Simulation summary

Compound & Symmetry & Case & experiment & Theory & Remark & Result \\
\hline
monoclinic TaSbO$_{5}$ & P2/m, #10 & - & - & PBEsol+U & doubtful: the gap is so narrow that the bands may be inverted & hole eff. mass (directional harmonic avg.) 1.671 m_e \\
monoclinic Ge$_{8}$SSe$_{4}$Te$_{3}$ & Pm, #6 & +3% uniaxial strain parallel to [010] & - & LDA & - & hole eff. mass (directional harmonic avg.) 0.386 m_e \\
trigonal Al$_{2}$BiLaO$_{6}$ & P$\bar{3}$m1, #164 & lattice parameters set to LaYAl$_{2}$O$_{6}$ values & - & revTPSS & - & hole eff. mass (directional harmonic avg.) 1.893 m_e \\
rhombohedral GaInO$_{3}$ & R3c, #161 & biaxially strained by -3% in the (11$\bar{2}$0) plane & - & GLLB-SC & doubtful & hole eff. mass (directional harmonic avg.) 1.625 m_e \\
akimotoite (MgSiO3) & R-3 & -2% biaxial strain in the (0001) plane & - & GGA-PBE & doubtful & hole eff. mass (directional harmonic avg.) 2.826 m_e \\
YInO3 & R32 & - & - & r2SCAN+D3(BJ) & doubtful & hole eff. mass (directional harmonic avg.) 1.621 m_e \\
wurtzite MgTe & P6$_{3}$mc, #186 & +1% biaxial (0001) strain at constant perpendicular cell length & - & revPBE & - & hole eff. mass (directional harmonic avg.) 0.424 m_e; total energy per atom referenced to zero strain 1.742 meV atom⁻¹; mean in-plane stress (negative in compression) 0.723 GPa \\
tetragonal BiMnNa & P4/nmm, #129 & - & ordered moment = 4.5 μB (for Mn, give or take 0.1, at 16 K, by neutron diffraction) & r²SCAN & - & hole eff. mass (directional harmonic avg.) 0.254 m_e; maximum local spin moment 4.192 Bohr magnetons \\